Simulation summary

Within r2SCAN+rVV10, CuAuHg (F-43m) is found to have a volume per atom of 18.5 Å^3/atom.
HgAs4 (P41212) was studied in r2SCAN, where its volume per atom equals 25.1 Å^3/atom.
Within r2SCAN+U, La2Cu2O5 (Pnma) is found to have a volume per atom of 16.2 Å^3/atom. Experimentally, La2Cu2O5 (Pbam) has a volume of 12.53 Å³/atom (diffraction).
Within HSE06+D3, 2H-chromium disulfide is found to have a volume per atom of 16.3 Å^3/atom.
Within r2SCAN, Al$_{19}$Ga$_{5}$Fe$_{7}$ (Pm) is found to have a volume per atom of 13.9 Å^3/atom.
4H-Mn$_{2}$SrBaO$_{6}$ was studied in r2SCAN+U, where its volume per atom equals 12.2 Å^3/atom.
Within r2SCAN+rVV10, Sn$_{2}$GeTeSe$_{2}$ (Pnma) is found to have a volume per atom of 27.8 Å^3/atom.
Within r2SCAN, AuTlS (Cmce) is found to have a volume per atom of 26.0 Å^3/atom.
Within r2SCAN, HfNbN2 (R-3m) is found to have a volume per atom of 11.2 Å^3/atom.
LaSbTe (P4/nmm) was studied in r2SCAN+rVV10, where its volume per atom equals 31.1 Å^3/atom.
Within r2SCAN, Sn$_{16}$O$_{31}$ (Fmm2) is found to have a volume per atom of 12.3 Å^3/atom.
WBO$_{3}$ (C2/c) was studied in r2SCAN, where its volume per atom equals 8.6 Å^3/atom.
Within r2SCAN, NbHfBaKO$_{6}$ (F$\bar{4}$3m) is found to have a volume per atom of 13.7 Å^3/atom.
Within r2SCAN, sodium hexafluoroaluminate (R$\bar{3}$) is found to have a volume per atom of 11.8 Å^3/atom. In the lab, Na3AlF6 (P21/c) shows a volume of 11.75 Å³/atom (diffraction).
Within r2SCAN, CdV4O11 (C2/m) is found to have a volume per atom of 13.8 Å^3/atom.
Within r2SCAN, Ti3Nb2Al (Cmmm) is found to have a volume per atom of 17.2 Å^3/atom.
Within r2SCAN+rVV10, sodium tantalate (R3c) is found to have a volume per atom of 11.7 Å^3/atom. Measurements on NaTaO3 (Pnma) find a volume of 12.54 Å³/atom (diffraction).
Within HSE06, silicon disulfide (P4$_{2}$/nmc) is found to have a volume per atom of 31.4 Å^3/atom. Experiment gives SiS2 (I-42d) a volume of 21.34 Å³/atom (diffraction).
Within r2SCAN, PbPdZr (F$\bar{4}$3m) is found to have a volume per atom of 22.1 Å^3/atom.
Al$_{4}$RhSrSi$_{2}$ (R$\bar{3}$m) was studied in r2SCAN, where its volume per atom equals 20.2 Å^3/atom.
Within r2SCAN, Li$_{2}$CoMnV$_{2}$B$_{4}$O$_{12}$ (P2) is found to have a volume per atom of 9.1 Å^3/atom.
Within r2SCAN, LiBe3Al4B4 (P-43m) is found to have a volume per atom of 10.5 Å^3/atom.
Within r2SCAN+rVV10, Rb8Ge4Sb4O3S13I4 (P1) is found to have a volume per atom of 30.8 Å^3/atom.
Within r2SCAN, La$_{3}$O$_{6}$B (P$\bar{3}$) is found to have a volume per atom of 15.9 Å^3/atom.
ThBiY$_{2}$O$_{4}$ (P4/mmm) was studied in r2SCAN, where its volume per atom equals 18.2 Å^3/atom.
Within r2SCAN, Na2SrO (P4/nmm) (no spin) is found to have a volume per atom of 26.4 Å^3/atom.
Within HSEsol, MnTlIBr$_{2}$ (Pnma) is found to have a volume per atom of 30.5 Å^3/atom.
Within HSE06, Hf3Ti7O20 (P21/c) is found to have a volume per atom of 11.0 Å^3/atom.
Within r2SCAN, CdPd (P6$_{3}$/mmc) is found to have a volume per atom of 17.3 Å^3/atom. In experiments on CdPd (P4/mmm), the volume is 16.64 Å³/atom (diffraction).
Within r2SCAN, Rh$_{3}$BiS$_{6}$ (P$\bar{3}$1c) is found to have a volume per atom of 21.1 Å^3/atom.
FeNi2 (P4/mmm) was studied in r2SCAN, where its volume per atom equals 10.9 Å^3/atom.
Within r2SCAN, V$_{2}$CdMg$_{2}$O$_{8}$ (P2$_{1}$/c) is found to have a volume per atom of 12.9 Å^3/atom.